DFT results

At the r2SCAN level, FMg6NSi2 (#225) shows an average volume per atom of 15.5 A^3/atom.
At the EAM (force field) level, Ta (Im-3m) shows an average volume per atom of 18.0 A^3/atom. As measured, it has a volume of 18.01 Å³/atom (diffraction).
At the HSE06 level, HgCdZn2TeSe3 (Pm) shows a Hg-site bond length averaged over the 4 nearest neighbours of 2.690 angstrom.
According to HISS, MnFe3Ni12 (P4/mmm) (on the lattice of MnPd3Ni12) has an average DOS within approximately ±0.4 eV of the Fermi level of 0.250 states/eV per atom, a spin polarisation in the vicinity of the Fermi level of -8.38 % and a largest on-site spin moment of 4.319 μ_B.
According to MACE-MPA-0 (machine-learned potential), CoGe2V5 (#115) has a softest optical mode frequency at q = 0 (negative if unstable) of 114.0 1/cm.
At the r2SCAN level, AuSbSr2 (#225) shows a Hill shear modulus of 24.23 GPa, a Hill-averaged Young's modulus of 60.74 GPa, an elastic constant C11 of 88.42 GPa, an elastic constant C12 of 17.30 GPa and an elastic constant C44 of 18.67 GPa.
According to PBEsol, In3Ta2 (#83) has an average DOS within approximately ±0.2 eV of the Fermi level of 0.574 states/eV per atom, a Hill shear modulus of 45.94 GPa, a Hill-averaged Young's modulus of 123.0 GPa, an elastic constant C11 of 190.6 GPa, an elastic constant C12 of 99.07 GPa and an elastic constant C13 of 98.00 GPa.
At the PBEsol level, FeGaPt2 (#123) shows an average volume per atom of 14.0 A^3/atom.